Calculations on Pt3Cu4 (R3m) (at 3 GPa) with TPSS yield a density of states within about 0.2 eV of the Fermi level of 0.485 states/eV per atom.
With r2SCAN, we obtain for Y3Sc2Ga2N7 (I4/mmm) (on the lattice of Y3Sc2In2N7) a mean distance to the nearest neighbour of 2.212 Å and a mean distance from the Ga site to its 6 nearest neighbours of 2.327 Å.
With PET-OMat-S (machine-learned potential), we obtain for WNi7 (I4/mmm) a formation energy of -0.03 eV/atom.
With HSE06, we obtain for RbIBr6 (P-1) (remark: doubtful: it includes the strain energy of another functional's geometry) a formation energy of -0.59 eV/atom.
Calculations on Cu12Ga3Ge (Fmm2) (-0.5% (100) biaxial strain) with MACE-MPA-0 (machine-learned potential) yield a volume of 12.6 Å³/atom.
Calculations on NaSr3Pd (I4mm) with r2SCAN yield a formation energy of -0.22 eV/atom.
Calculations on Hf4VC2N3 (I4mm) with PBEsol+DMFT yield a largest lasting moment of a d shell in the paramagnet of 0.390 μB, a largest instantaneous moment of a d shell of 1.801 μB and a mass enhancement of the quasiparticles of 1.209.
Calculations on Nb4Li3 (P6/mmm) with PBEsol yield a calculated band gap of 0.00 eV.
Calculations on tetragonal urea (CH4N2O) with LDA yield a calculated band gap of 4.90 eV. Experiment gives it an optical gap of 6.18 eV (optical data).
Calculations on CuAgC4N6 (Amm2) (+1% biaxial strain in the (001) plane) with PBEsol yield an electron effective mass of 0.38 m_e.
With optB86b-vdW, we obtain for ScTiFe2 (P4/mmm) a magnetic moment of 0.04 μB/atom.
Calculations on CsRbNaYCl6 (F-43m) (-1.6% (001) biaxial strain) with r2SCAN (remark: doubtful) yield a hole mass (harmonic mean over directions) of 1.702 m_e.
Calculations on body-centered cubic vanadium metal (-2% (111) biaxial strain) with LDA yield a density of states within about 0.2 eV of the Fermi level of 1.799 states/eV per atom, a mean Fermi velocity of 3.895 10⁵ m/s, an energy relative to the unstrained cell of 2.314 meV/atom and a mean in-plane stress, positive in tension of -1.799 GPa.
With PBEsol, we obtain for ZrRu5Si4 (P4/mmm) (+1.12% shear strain between [001] and [100]) a density of states within about 0.2 eV of the Fermi level of 0.395 states/eV per atom, an energy relative to the unstrained cell of 0.126 meV/atom and a shear stress of 0.376 GPa.
With SOGGA, we obtain for Ti3V2N4 (C2/m) (at 12 GPa) a density of states within about 0.2 eV of the Fermi level of 0.267 states/eV per atom.
With EAM (force field), we obtain for PdCoAu6 (I4/mmm) a lowest optical phonon at the zone centre (negative if imaginary) of 61.84 cm⁻¹.
Calculations on Nb7Pt (R-3m) with SevenNet-l3i5 (machine-learned potential) yield a bulk modulus of 186 GPa.
With rVV10, we obtain for C2ZnN2Se2 (C2/m) (under 0.5 GPa pressure) a volume of 18.6 Å³/atom.
Calculations on Fe2Pt7 (P-31m) with MACE-MPA-0 (machine-learned potential) (remark: without LO-TO splitting) yield a highest zone-center phonon of 220 cm-1.
Calculations on SiSn (F-43m) (+1.5% biaxial strain in the (111) plane, other dimensions held) with evGW0@r2SCAN yield a calculated smallest direct gap of 1.093 eV.
With LDA, we obtain for Au5Co (Cmmm) a density of states within about 0.2 eV of the Fermi level of 1.185 states/eV per atom, a spin polarisation near the Fermi level of -74.94 % and a largest spin moment on one atom of 1.647 μB.
With r2SCAN, we obtain for Ba3Bi4O9 (R32) a hole mass (harmonic mean over directions) of 0.504 m_e.
Calculations on C6FI2N3O6 (C2) (under 1 GPa pressure) with HISS yield a calculated band gap of 3.26 eV.
With HSE03, we obtain for wolframite indium orthoniobate an onset of strong absorption (10 per μm) of 4.947 eV, a reflectance at 589 nm of 13.97 %, a refractive index at 589 nm of 2.193, an extinction coefficient at 589 nm of 0.000, a refractive index at 193 nm of 2.363 and an extinction coefficient at 193 nm of 1.442.
Calculations on ScPt5P (P4/mmm) with MACE-MPA-0 (machine-learned potential) yield a formation energy of -0.84 eV/atom.
Calculations on Sc4Sb2GeP (P-3m1) with HSE06 yield a calculated band gap of 0.00 eV.
Calculations on Ga2TeS (P-3m1) (under uniaxial strain of +1.6% in the [1-100] direction) with HSE06+D3 yield a volume of 26.5 Å³/atom.
With r2SCAN, we obtain for LaYNi4Ga2 (P-6m2) a volume of 17.3 Å³/atom.
With PBEsol, we obtain for Ca2NiN2 (C2/m) a volume of 14.7 Å³/atom. When Ca2NiN2 (I4/mmm) is measured, the volume is 15.56 Å³/atom (297 K, diffraction).
With r2SCAN, we obtain for InAl5P6 (C222) (-0.75% (001) biaxial strain) a hole mass (harmonic mean over directions) of 0.379 m_e, an energy relative to the unstrained cell of 1.042 meV/atom and a mean in-plane stress, positive in tension of -1.025 GPa.
With BEEF-vdW, we obtain for CuGeF6 (R-3) a spin polarisation near the Fermi level of -99.91 % and a largest spin moment on one atom of 0.777 μB.
With rVV10, we obtain for α-O (C2/m) (at 4.5 GPa) a magnetic moment of 1.00 μB/atom.